First-principles data

At the PBE+D3(BJ) level, As₃In₄P in No. 215 shows an average volume per atom of 28.1 Å^3/atom. At the rigid-ion Morse (force field) level, O₆Si₂Ti in No. 21 (+2% uniaxial strain parallel to [100]) shows an average volume per atom of 15.6 Å^3/atom. At the SevenNet-0 (machine-learned potential) level, NiAgIr2 in P4mm shows an average volume per atom of 14.3 Å^3/atom. According to MACE-MPA-0 (machine-learned potential), Ga₂NbO₈Sb in No. 8 has an average volume per atom of 12.9 Å^3/atom. According to SevenNet-0 (machine-learned potential), BeS₂Zn in No. 166 has an average volume per atom of 14.4 Å^3/atom. At the PBE+U level, CaF₆MnRb₂ in No. 123 shows an average volume per atom of 17.2 Å^3/atom. According to PBE+D3(BJ), 1T-Se₂Sn in No. 164 (ε_biax = -1.5% in the (0001) plane) has an average volume per atom of 25.2 Å^3/atom. Experimentally, unstrained Se2Sn (P-3m1) has a volume of 25.73 Å³/atom (diffraction). At the DFT (r2SCAN) level, CdGeMgO₆Si in No. 146 (ε_biax = +1.5% in the (0001) plane) shows an average volume per atom of 10.3 Å^3/atom. According to PET-OMAD-S (machine-learned potential), rock salt SbY in No. 225 has an average volume per atom of 28.6 Å^3/atom. Measurements on it find a volume of 29.28 Å³/atom (diffraction). According to DFT (r2SCAN), PbPdS₂ in No. 74 (P = 8 GPa) has an average volume per atom of 19.4 Å^3/atom. According to PET-MAD-S 1.6 (machine-learned potential), BaCl₂Na₄S₂ in No. 123 has an average volume per atom of 29.8 Å^3/atom. According to PET-OMat-S (machine-learned potential), LaSi2NbO8 in I-4m2 (+2.25% biaxial strain in the (001) plane) has an average volume per atom of 12.6 Å^3/atom. According to DFT (PBE), Hf₅N₂Sc₂Zr in No. 38 (ε_biax = -2.25% in the (100) plane) has an average volume per atom of 18.1 Å^3/atom. At the MACE-MPA-0 (machine-learned potential) level, Ba₂O₉SrTi₃ in No. 156 (ε_biax = +1.5% in the (001) plane) (remark: doubtful: the cells may differ in a second way, such as a distortion that only some of them made, so their differences needn't come from the stated change) shows an average volume per atom of 13.4 Å^3/atom. According to SevenNet-l3i5 (machine-learned potential), cubic perovskite F₃RbZn has an average volume per atom of 14.7 Å^3/atom. In the lab, F3RbZn (P63/mmc) shows a volume of 14.50 Å³/atom (diffraction). At the PBE+D3 level, Sb in No. 221 shows an average volume per atom of 30.1 Å^3/atom. In experiments on Sb (Pm-3m), the volume is 31.55 Å³/atom (diffraction). According to DFT (r2SCAN), Bi₂Rh in No. 14 (ε_biax = -3% in the (001) plane) has an average volume per atom of 24.0 Å^3/atom. Experimentally, unstrained Bi2Rh (P21/c) has a volume of 24.14 Å³/atom (diffraction). According to DFT (r2SCAN), Al₂AsP in No. 115 has an average volume per atom of 21.7 Å^3/atom. At the MS2 level, Cd₂SSe in No. 186 shows an average volume per atom of 27.0 Å^3/atom. According to rSCAN, HgSiNP in P3m1 (+1.5% uniaxial strain along [11-20]) has an average volume per atom of 17.4 Å^3/atom. At the r2SCAN+D3(BJ) level, In₂SSe in No. 187 shows an average volume per atom of 28.0 Å^3/atom. According to revPBE, SZr in No. 129 (ε_biax = -0.75% in the (001) plane) has an average volume per atom of 18.0 Å^3/atom. Experiment gives unstrained SZr (P4/nmm) a volume of 19.88 Å³/atom (diffraction). According to PET-MAD-S 1.6 (machine-learned potential), Al₇GaP₈ in No. 6 (-2% uniaxial strain parallel to [010]) has an average volume per atom of 20.3 Å^3/atom. According to DFT (r2SCAN), La3NbO7 in Cmcm (-3.6% biaxial strain in the (001) plane) has an average volume per atom of 14.3 Å^3/atom. As measured, unstrained La3NbO7 (Cmcm) has a volume of 15.01 Å³/atom (diffraction). At the PET-OMAD-S (machine-learned potential) level, CdSSe₄Zn₄ in No. 160 shows an average volume per atom of 22.8 Å^3/atom. According to bond-order (force field), zinc blende AsGa (+3% uniaxial strain parallel to [110]) has an average volume per atom of 23.0 Å^3/atom. In experiments on unstrained AsGa (F-43m), the volume is 22.59 Å³/atom (diffraction). At the DFT (PBE) level, Ag₂Cu₃InSn₂ in No. 6 shows an average volume per atom of 18.8 Å^3/atom. At the MACE-MPA-0 (machine-learned potential) level, TiMoNi2Si4 in P2/m shows an average volume per atom of 13.2 Å^3/atom. According to MACE-MPA-0 (machine-learned potential), AuIn in No. 164 has an average volume per atom of 24.3 Å^3/atom. According to DFT (PBE), CoFePd₂ in No. 65 has an average volume per atom of 13.6 Å^3/atom. At the DFT (LDA) level, Ti4Hf2CN in P-3m1 shows an average volume per atom of 14.2 Å^3/atom. At the PET-OMat-S (machine-learned potential) level, hexagonal close-packed Zr (-1% uniaxial strain parallel to [11-20]) shows an average volume per atom of 23.3 Å^3/atom. In experiments on unstrained Zr (P63/mmc), the volume is 23.28 Å³/atom (diffraction).